Simulation summary

Crystal; Space group; System; Functional; Volume [Å³ per atom]; lab value
CRu₃Zr; Pm-3m, #221; -; r2SCAN; 13.5; -
Te3SeO8; P-1; -; r2SCAN+rVV10; 14.6; volume = 14.64 Å³/atom (diffraction)
Sc₅Ge₀.₇₅Si₂.₂₅; P6₃/mcm, #193; randomly mixed alloy; r2SCAN; 19.8; -
Hf0.857Mo0.143S2; P-3m1; random alloy; r2SCAN+rVV10; 21.8; -
Zn₀.₃₇₅Mg₀.₆₂₅TiO₃; R-3, #148; randomly mixed alloy; r2SCAN; 10.3; -
Cu₂HgGe₀.₂₆₇Sn₀.₇₃₃S₄; I-42m, #121; randomly mixed alloy; r2SCAN; 20.9; -
Sc₀.₅Zr₀.₅Al₃; Pm-3m, #221; randomly mixed alloy; r2SCAN; 17.0; -
Ni₂Si₀.₇₅Fe₀.₂₅O₄; Fd-3m, #227; randomly mixed alloy; r2SCAN+U; 9.5; -
defect chalcopyrite Ga₂Se₄Zn; I-4, #82; -; r2SCAN; 24.2; -
S₄ThTl₄; C2/m, #12; -; r2SCAN+rVV10; 28.5; -
S₃Sc₆Se₂; C2/m, #12; -; r2SCAN; 19.8; -
Ba₅Bi₂O₁₁; C2, #5; -; r2SCAN; 17.3; -
Cu3VPO8; P-1; random alloy; r2SCAN; 11.4; -
Mo₀.₅Mn₀.₅O₂; P4₂/mnm, #136; randomly mixed alloy; r2SCAN+U; 10.8; -
PtV2Se6; C2/m; -; r2SCAN+rVV10; 20.8; -
SrGe2I6; C2/m; -; r2SCAN+rVV10; 39.1; -
Ag₂Br₈RuTl; P2/m, #10; -; r2SCAN+rVV10; 27.6; -
Sr2RhNbO6; R-3; -; r2SCAN; 12.5; -
ordered HfSe₁.₅S₀.₅; P-3m1, #164; -; r2SCAN+rVV10; 24.6; -
AgIn₀.₇₅Ga₀.₂₅Te₂; I-42d, #122; randomly mixed alloy; r2SCAN+rVV10; 32.6; -
Sn₀.₂₅₇Ba₀.₇₄₃Te; Fm-3m, #225; randomly mixed alloy; r2SCAN+rVV10; 40.7; -
Ca₀.₂₅La₀.₇₅Ni₂Ge₂; I4/mmm, #139; randomly mixed alloy; r2SCAN; 17.1; -
Zr₂Si₀.₇₅Ir₀.₂₅; I4/mcm, #140; randomly mixed alloy; r2SCAN; 19.6; -
Re2N; P63/mmc; -; r2SCAN; 11.4; -